Computed values

With DFT (r2SCAN), we obtain for a chemically disordered alloy of Sc2Ge0.2Si1.8O7 (space group No. 12) a volume of 12 Å³ per atom. With DFT (r2SCAN), we obtain for a random alloy of AgAl0.125Ga0.875Se2 (space group I-42d) a volume of 25 Å³ per atom. Calculations on a chemically disordered alloy of Cd0.1Zn0.9SnAs2 (space group No. 122) with r2SCAN+rVV10 yield a volume of 25 Å³ per atom. With DFT (r2SCAN), we obtain for a chemically disordered alloy of AgGa0.5Rh0.5O2 (space group No. 166) a volume of 12 Å³ per atom. Calculations on a random alloy of Nb0.5Cr0.5B2 (space group P6/mmm) with DFT (r2SCAN) yield a volume of 9 Å³ per atom. Calculations on a random alloy of Ni1.5Pd1.5B (space group Pnma) with DFT (r2SCAN) yield a volume of 11 Å³ per atom. Calculations on zinc-blende ZnSe (space group No. 216) with DFT (r2SCAN) yield a volume of 23 Å³ per atom. In experiments on it, the volume is 22.55 Å³/atom (diffraction). With r2SCAN+rVV10, we obtain for Sr6IrPt (space group No. 38) a volume of 37 Å³ per atom. Calculations on a chemically disordered alloy of Sr(In0.125Y0.875)2O4 (space group No. 62) with DFT (r2SCAN) yield a volume of 14 Å³ per atom. With r2SCAN+rVV10, we obtain for a chemically disordered alloy of Ge0.933Ru0.067Te (space group No. 160) a volume of 26 Å³ per atom. With DFT (r2SCAN), we obtain for a chemically disordered alloy of NiZn0.238Sc0.762Sb (space group No. 216) a volume of 18 Å³ per atom. With DFT (r2SCAN), we obtain for a chemically disordered alloy of Ru0.75Fe0.25Al6 (space group No. 63) a volume of 15 Å³ per atom. Calculations on Na3NdSc2Te6 (space group No. 12) with r2SCAN+rVV10 yield a volume of 30 Å³ per atom. With DFT (r2SCAN), we obtain for MnNb3S6 (space group P6322) a volume of 18 Å³ per atom. With DFT (r2SCAN), we obtain for a chemically disordered alloy of Sc0.75Ti0.25Pd2In (space group No. 225) a volume of 17 Å³ per atom. With DFT (r2SCAN), we obtain for Hf2N (space group Pnnm) a volume of 15 Å³ per atom. With r2SCAN+rVV10, we obtain for Tl2InAlS4 (space group No. 31) a volume of 28 Å³ per atom. With r2SCAN+rVV10, we obtain for a random alloy of Hg0.971Sr0.029Se (space group F-43m) a volume of 29 Å³ per atom. Calculations on MnCu4In (space group No. 186) with DFT (r2SCAN) yield a volume of 14 Å³ per atom. With DFT (r2SCAN), we obtain for a chemically disordered alloy of Pd0.5Ir0.5Si (space group No. 62) a volume of 14 Å³ per atom. With r2SCAN+rVV10, we obtain for Tl2UO2F4 (space group C2/m) a volume of 17 Å³ per atom. Calculations on ScPSe2S2 (space group No. 2) with r2SCAN+rVV10 yield a volume of 23 Å³ per atom. With r2SCAN+U, we obtain for Ti4O5 (space group No. 87) a volume of 11 Å³ per atom. With r2SCAN+rVV10, we obtain for a chemically disordered alloy of In0.873Sb0.127P (space group No. 216) a volume of 26 Å³ per atom. Calculations on a chemically disordered alloy of ScInN (93.8% Sc) (space group No. 225) with DFT (r2SCAN) yield a volume of 11 Å³ per atom. With DFT (r2SCAN), we obtain for a chemically disordered alloy of NbN0.733S0.267 (space group No. 187) a volume of 12 Å³ per atom. With DFT (r2SCAN), we obtain for a chemically disordered alloy of (Mg0.881Mn0.119)2Si (space group No. 225) a volume of 21 Å³ per atom. Calculations on a random alloy of Mg0.75Ni0.25S (space group Fm-3m) with DFT (r2SCAN) yield a volume of 17 Å³ per atom. With r2SCAN+rVV10, we obtain for SnSbSe2Br (space group P21/m) a volume of 30 Å³ per atom. With DFT (r2SCAN), we obtain for SrBi2O6 (space group No. 162) a volume of 16 Å³ per atom. In experiments on it, the volume is 15.77 Å³/atom (diffraction). Calculations on a chemically disordered alloy of Nb3Te0.25Pt0.75 (space group No. 223) with DFT (r2SCAN) yield a volume of 18 Å³ per atom. With r2SCAN+rVV10, we obtain for Pr2Co2I (space group No. 194) a volume of 25 Å³ per atom.